Computed values

In3Ga2P2Sb3 (C2), -0.8% biaxial strain in the (010) plane by GW (G₀W₀@HSE06) => computed band gap 1.00 eV
tetragonal Bi₂O₂Se (bismuth oxyselenide) (I4/mmm), (100)-plane biaxial strain: +1% by GLLB-SC => computed band gap 1.50 eV
orthorhombic BiLi₂Rb₄Sb (Amm2), uniaxial [001] strain of -1.5% by GW (G₀W₀@r²SCAN) => computed band gap 1.39 eV
trigonal AlInN₆Sc₄ (P3m1) by HSE06 => computed band gap 1.47 eV
orthorhombic CsI₃Zn (Cmc2₁), at p = 1.5 GPa by HSE06 => computed band gap 4.01 eV
rhombohedral Ag₂Au₃Sn (R32), at the lattice parameters of Au₃In₂Sn by LDA => computed band gap 0.00 eV
CsKNa2Te2 (P-3m1) by HSE06 => computed band gap 2.81 eV
rhombohedral Pb₃Se₄Sn₂Te (R3m), strained +6.75% in shear between [0001] and [11̄00] by HISS => computed band gap 0.55 eV
Sc2RuAl (P4/mmm), at 1.5 GPa by PBEsol => computed band gap 0.00 eV
orthorhombic As₄CdMg (F222), superlattice with a 1 + 1 repeat by HSE06 => computed band gap 1.55 eV
trigonal GeSi₃ (P3m1), (0001)-plane biaxial strain: -1.2% by r²SCAN => computed band gap 0.59 eV
rhombohedral AlCd₃O₆Sc (R3m) by GW (G₀W₀@PBEsol) => computed band gap 1.85 eV
Al2GaPO7 (Cm) by HSE06 => computed band gap 6.65 eV
rhombohedral H₃LiMg (R3c), strained +1.5% in shear between [112̄0] and [11̄00] by HSE06 => computed band gap 5.11 eV
rhombohedral F₃MoNa₃O₃ (R3), (0001)-plane biaxial strain: -1.5% by r²SCAN0 => computed band gap 6.64 eV
cubic Hg₃MgTe₄ (P4̄3m) by evGW0@r²SCAN => computed band gap 0.70 eV
trigonal AlGaInN₃ (P3m1), at p = 2.5 GPa by LDA => computed band gap 0.98 eV
tetragonal Ca₂CuInS₄ (I4̄2m) by HSE06 => computed band gap 2.19 eV
rhombohedral BiF₆Ga (R3̄) by DD-RSH-CAM => computed band gap 9.17 eV
tetragonal C₄GeSi₃ (P4̄m2) by mBEEF => computed band gap 1.86 eV
orthorhombic ruthenium diboride, (100)-plane biaxial strain: +1% by rev-vdW-DF2 => computed band gap 0.00 eV; vs measured: unstrained RuB2 (Pmmn): band gap = 0 eV (a metal, no gap)
hexagonal As₂Ba₂CuNi (P6̄m2) by sX-LDA => computed band gap 0.00 eV
orthorhombic AuBr₂Rb₃ (Immm) by HSE06 => computed band gap 3.85 eV
IrPtCu (P4/nmm) by HSE06 => computed band gap 0.00 eV
tetragonal AgBS₂ (I4̄2d) by PBEsol+D3(BJ) => computed band gap 1.94 eV
rhombohedral In₃Mg₂Ru (R3̄m) by HISS => computed band gap 0.00 eV
trigonal AsIn₃PSb (P3m1) by r²SCANh => computed band gap 0.16 eV
monoclinic AgAlAu₃ (Cm) by PBEsol => computed band gap 0.00 eV
monoclinic Al₂As₄Ca₃ (C2/c) by QSGW => computed band gap 1.96 eV
CrCl3 (R-3c) by r²SCANh => computed band gap 2.70 eV; vs measured: CrCl3 (monoclinic layered, C2/m): optical gap = 3.1 eV (optical transmission)
tetragonal Ba₂CrO₅STa (I4mm) by PBEsol (remark: not the ground state) => computed band gap 0.89 eV
orthorhombic ClISn (Pnma) by HSE06 => computed band gap 3.15 eV